DFT results

La6AsTe2 (P-62m, #189) | PBE | V/N 31.7 A^3/atom
GdNiSb (P63/mmc) | r2SCAN | V/N 21.5 A^3/atom
KPtSbTe4 (P2/m, #10), no spin | r2SCAN | V/N 35.1 A^3/atom
Lu2CS (R-3m, #166) | r2SCAN | V/N 17.3 A^3/atom
ordered Mg0.5Zn0.5Po (I-42d, #122) | r²SCANh | V/N 34.1 A^3/atom
NiAlO3 (R3, #146) | r²SCAN+rVV10 | V/N 8.7 A^3/atom
Cs2KP (F-43m, #216) | r2SCAN | V/N 37.7 A^3/atom
Pt2ZrS4 (I41/a, #88) | r2SCAN | V/N 18.1 A^3/atom
YSc2Ir (Pnma, #62) | r2SCAN | V/N 23.2 A^3/atom
PtGeTe2Br2 (P3m1, #156) | r²SCAN+rVV10 | V/N 28.6 A^3/atom
LaCo3 (R-3m, #166) | r2SCAN | V/N 15.9 A^3/atom
tetragonal potassium hexachlorostannate(IV) | PBE | V/N 30.4 A^3/atom [measured: volume = 27.61 Å³/atom (diffraction)]